DFT (PBEsol) predicts that Al₃NP₂ (space group Imm2) has a density of 2.640 g cm⁻³, a ⟨dNN⟩ of 2.066 Å, an a-axis lattice constant of 3.592 Å, a lattice constant b of 10.93 Å, a length of lattice vector c of 5.031 Å and an average Al-site bond length (first coordination sphere) of 2.097 Å.
DFT (PBEsol) predicts that B2 AlIr (space group Pm-3m) has a density of 13.61 g cm⁻³, a ⟨dNN⟩ of 2.590 Å, an a-axis lattice constant of 2.991 Å and a mean distance between the aluminum site and the 8 closest atoms of 2.590 Å. In the lab, AlIr (Pm-3m) shows a density of 13.709 g/cm³ (X-ray) and a = 2.983 Å (powder).
DFT (PBEsol) predicts that L11 PtAg (space group R-3m) has a density of 16.11 g cm⁻³, a ⟨dNN⟩ of 2.767 Å, an a-axis lattice constant of 2.767 Å, a length of lattice vector c of 14.13 Å and a mean distance between the silver site and the 12 closest atoms of 2.806 Å.
DFT (PBEsol) predicts that ZrTi2C3 (space group I4/mmm) has a density of 5.642 g cm⁻³, a ⟨dNN⟩ of 2.136 Å, an a-axis lattice constant of 3.147 Å, a length of lattice vector c of 13.25 Å and a mean distance between the titanium site and the 6 closest atoms of 2.208 Å.
DFT (PBEsol) predicts that YNiSb (space group F-43m) (-1.5% uniaxial strain along [001]) has a density of 7.324 g cm⁻³, a ⟨dNN⟩ of 2.707 Å, a minimum distance from Sb to its nearest neighbors of 2.707 Å, a largest Sb–ligand distance in the first coordination shell of 2.707 Å and an average transverse strain of 0.291 %.
DFT (r2SCAN) gives VWCO (space group R3m) a density of 10.61 g cm⁻³, a ⟨dNN⟩ of 2.074 Å, an a-axis lattice constant of 3.088 Å, a length of lattice vector c of 14.94 Å and a mean distance between the oxygen site and the 6 closest atoms of 2.337 Å.
DFT (PBEsol) gives ordered In₀.₂₅Ga₀.₇₅P (space group P-4m2) a density of 4.359 g cm⁻³, a ⟨dNN⟩ of 2.383 Å, an a-axis lattice constant of 3.914 Å, a length of lattice vector c of 11.14 Å and a mean distance between the phosphorus site and the 4 closest atoms of 2.403 Å.
DFT (PBEsol) gives AlPb (space group P4/mmm) a density of 8.059 g cm⁻³, a ⟨dNN⟩ of 3.191 Å, a mean Pb–neighbor distance (12 nearest neighbors) of 3.252 Å and a mean Al–neighbor distance (12 nearest neighbors) of 3.252 Å.
DFT (PBEsol) predicts that TaAl₂B₆ (space group R-3m) has a density of 6.357 g cm⁻³, a ⟨dNN⟩ of 1.949 Å, an a-axis lattice constant of 5.169 Å, a length of lattice vector c of 10.15 Å, a mean Al–neighbor distance (12 nearest neighbors) of 2.414 Å and a mean Ta–neighbor distance (12 nearest neighbors) of 2.416 Å.
DFT (PBEsol) gives NaSbSe₂ (space group R-3m) a density of 4.952 g cm⁻³, a ⟨dNN⟩ of 2.907 Å, an a-axis lattice constant of 4.090 Å, a length of lattice vector c of 21.02 Å and a mean distance between the antimony site and the 6 closest atoms of 2.872 Å. Measurements on NaSbSe2 (β, NaCl type, high-temperature modification, Fm-3m) find a density of 4.73 g/cm³ (X-ray density).
DFT (PBEsol) predicts that CaNiF₃ (space group Pm-3m) has a density of 3.917 g cm⁻³, a ⟨dNN⟩ of 2.188 Å, an a-axis lattice constant of 4.042 Å and a mean distance between the fluorine site and the 2 closest atoms of 2.021 Å.
DFT (PBEsol) predicts that rock-salt BaTe (space group Fm-3m) (+1% biaxial strain in the (110) plane) has a density of 5.180 g cm⁻³, a ⟨dNN⟩ of 3.479 Å, a minimum distance from Te to its nearest neighbors of 3.479 Å, a largest Te–ligand distance in the first coordination shell of 3.509 Å and a relative change in the (110) interplanar spacing of -0.752 %. In the lab, unstrained BaTe (Fm-3m) shows a density of 5.13 g/cm³ (298 K).
DFT (PBEsol) gives B1 caesium fluoride a density of 4.771 g cm⁻³, a ⟨dNN⟩ of 2.979 Å, an a-axis lattice constant of 5.958 Å and a mean distance between the cesium site and the 6 closest atoms of 2.979 Å. In the lab, it shows a density of 4.64 g/cm³ (single crystal) and a = 6.02 Å (NaCl structure, 293 K).
DFT (PBEsol) predicts that SrPd (space group Cmcm) has a density of 6.142 g cm⁻³, a ⟨dNN⟩ of 2.937 Å, an a-axis lattice constant of 4.215 Å, a lattice constant b of 11.15 Å, a length of lattice vector c of 4.463 Å and a mean distance between the strontium site and the 7 closest atoms of 3.172 Å. Measurements on it find a = 4.19, b = 11.31, c = 4.52 Å (on the paper's own axes).
DFT (PBEsol) gives niobium(IV) carbide (space group Cmcm) a density of 7.261 g cm⁻³, a ⟨dNN⟩ of 2.172 Å, an a-axis lattice constant of 3.098 Å, a lattice constant b of 10.03 Å, a length of lattice vector c of 3.089 Å and a mean distance between the carbon site and the 2 closest atoms of 2.180 Å. In the lab, NbC (rock-salt, Fm-3m) shows a density of 7.6 g/cm³.
DFT (r2SCAN) predicts that TaMoN2 (space group P-6m2) has a density of 12.22 g cm⁻³, a ⟨dNN⟩ of 2.192 Å, an a-axis lattice constant of 2.879 Å, a length of lattice vector c of 11.55 Å and a mean distance between the tantalum site and the 6 closest atoms of 2.211 Å.